| Crystal | Space group | System | Functional | Calculated widest gap near the Fermi level [eV] | Calculated gap between filled and empty levels [eV] | experimental value |
|---|---|---|---|---|---|---|
| α-AgGaO2 | R-3m | Li substituting for Ag, 1 in 7 | mBJ | 1.970 | 1.970 | undoped AgGaO2 (3-layer polytype, R-3m): band gap = 2.5 eV (powder, diffuse reflectance) |
| PtN2 | Pa-3 | - | DFT-HSE06 | 2.427 | 2.427 | - |